Calculated properties

Compound  Symmetry  Case  Functional  Remark  Result  measured
dipotassium tetratungstate (K2W4O13)  P-3, trigonal  -  r2SCAN+rVV10  -  shear modulus 56 GPa; Young's modulus 141 GPa  -
KTh2Ga2Ge2N2  R-3m, rhombohedral  -  r2SCAN+rVV10  the magnetic order is undecided  net magnetic moment 0.0 μB per atom  -
Ni5Pt6  R-3m, rhombohedral  -  r2SCAN  the magnetic order is undecided  largest atomic moment 1.07 μB; magnetisation 0.00 T; size of the spin polarisation at Fermi level 0.00 %; lead of parallel spins over the best other order -1 meV per magnetic atom  -
SnS2  R-3m  -  HSE06+D3  -  theoretical least direct gap 2.52 eV; theoretical band gap with spin-orbit coupling 2.16 eV; density 4.65 g/cm³; energy above competing phases -81 meV/atom  SnS2 (CdI2 type, berndtite, P-3m1): band gap 2.2 eV; SnS2 (P-3m1): smallest direct gap 2.88 eV (optical measurement); SnS2 (α): density 4.5 g/cm³
K2SnO3  Pnma  -  r2SCAN  -  shear modulus 25 GPa; Young's modulus 64 GPa  -
cupric nitrate (Cu(NO3)2)  P21/c, monoclinic  -  r2SCAN+rVV10  -  bulk modulus 18 GPa  -
Cu2BeSiS4  I-4, tetragonal  (1 1 0) surface, against: water  band alignment (HSE06, as a correction to r2SCAN+rVV10)  a learned potential puts a cut that couldn't be used 0.14 J/m² lower  margin for making hydrogen at pH 7 by HSE06 0.92 eV; margin for making oxygen at pH 7 by HSE06 0.84 eV; limiting margin for splitting neutral water by HSE06 0.84 eV  -
arsenic(III) selenide (As2Se3)  P21/c, monoclinic  -  HSE06+D3  -  theoretical least direct gap 1.92 eV; theoretical band gap with spin-orbit coupling 1.68 eV; density 5.42 g/cm³; energy above competing phases -35 meV/atom  band gap 2.1 eV (crystalline), density 4.85 g/cm³ (monoclinic, single crystal, 293 K); As2Se3 (phase not stated): smallest direct gap 2.2 eV (single crystal, optical absorption and photoconduction)
Y2AlSiO5N  C2  -  r2SCAN  -  theoretical band gap 4.6 eV  -
TlV3O6  P21/m  -  r2SCAN  -  volume 15 Å³ per atom  -
Lu2Sc4MoN8  Cm, monoclinic  -  r2SCAN  -  volume 12 Å³ per atom  -
Ti3Ga2N2  P63/mmc, hexagonal  (10-12) surface  r2SCAN  -  work function 3.7 eV  -
B2 rubidium bromide  -  -  PBEsol  -  mean surface energy of the equilibrium shape 0.17 J/m²; flatness of the equilibrium shape 1; elongation of the equilibrium shape 1; sphericity of the equilibrium shape 0.96; formation energy of a 5 nm particle -1.671 eV per atom  -
TaNb3N4  P-6  (22-41) surface  r2SCAN  -  surface energy 2.8 J/m²  -
Ag2BeSnTe4  I-42m  -  r2SCAN+rVV10  -  shear modulus 16 GPa; Young's modulus 43 GPa  -
Gd3ZrO5N  Cmc21  -  HSE06  -  volume 14 Å³ per atom  -
AuAlF8  P21, monoclinic  -  HSE06  -  theoretical band gap 3.6 eV  -
Na3Ba3Ca3ScB6N12  R3m, rhombohedral  -  r2SCAN  -  volume 15 Å³ per atom  -
AgCd15Ge15BiAs32  P-4, tetragonal  -  HSEsol  -  formation energy -0.1 eV per atom  -
Li2SrCdAs2  P-3m1, trigonal  -  G₀W₀@r2SCAN (with r2SCAN's spin-orbit coupling added)  -  theoretical least direct gap by G0W0 with spin-orbit coupling 1.37 eV  -
Sr11Mg24Sb24  R-3, rhombohedral  -  r2SCAN  -  formation energy -0.9 eV per atom  -
monoclinic tungsten(IV) oxide  P21/c, monoclinic  -  r2SCAN+U  -  volume 11 Å³ per atom  volume 11.09 Å³/atom (diffraction)
ordered Ta0.5Nb0.5W  Fm-3m, cubic  (3 3 1) surface  r2SCAN  -  work function 4.4 eV  -
La3CBi  Pnma, orthorhombic  (1 1 1) surface  r2SCAN  -  surface energy 0.8 J/m²  -
TaNiPt2  I4/mmm, tetragonal  -  r2SCAN  -  shear modulus 120 GPa; Young's modulus 314 GPa  -
Lu3ScO6  C2/m, monoclinic  -  r2SCAN  -  net magnetic moment 0.0 μB per atom  -
Sn2TeI2  Pnma, orthorhombic  -  HSE06  -  theoretical band gap 1.6 eV  -
KSrIrTaO6  F-43m, cubic  neutral O vacancy (VO)  r2SCAN  -  change of the net moment by a vacancy 0.08 μB  -
La3CSb  Pm-3m, cubic  (1 1 1) surface  r2SCAN+rVV10  perhaps lowered by a distortion  surface energy 0.9 J/m²  -
aluminium oxyfluoride (AlOF)  Pmn21, orthorhombic  -  r2SCAN  -  density 3.67 g/cm³; energy above competing phases 90 meV/atom; cohesive energy 5.91 eV/atom  -
PdMo13S26  R3, rhombohedral  -  HSE06+D3  -  theoretical band gap 1.3 eV  -
ThPd4Pt8  I4/mmm  -  r2SCAN  -  formation energy -0.3 eV per atom  -